Experimentally, C2K2MgO6 (R-3m) has a bulk modulus of 57 GPa (single crystal, synchrotron single-crystal XRD in a diamond-anvil cell). Calculations on C2K2MgO6 in R-3m, no. 166 with HSEsol yield a bulk modulus B of 62 GPa. With optB86b-vdW, we obtain for chalcopyrite As2CdSn a bulk modulus B of 51 GPa. In experiments on Bi2S3 (Pnma), the bulk modulus is 38.9 GPa (powder, pressure-volume equation of state). Calculations on bismuthinite (Bi2S3) with rVV10, under hydrostatic pressure yield a bulk modulus B of 36 GPa. In the lab, Cd2O4Si (Fddd) shows a bulk modulus of 119.5 GPa (by diffraction, on a single crystal). With MS2, we obtain for thenardite-type Cd2O4Si a bulk modulus B of 127 GPa.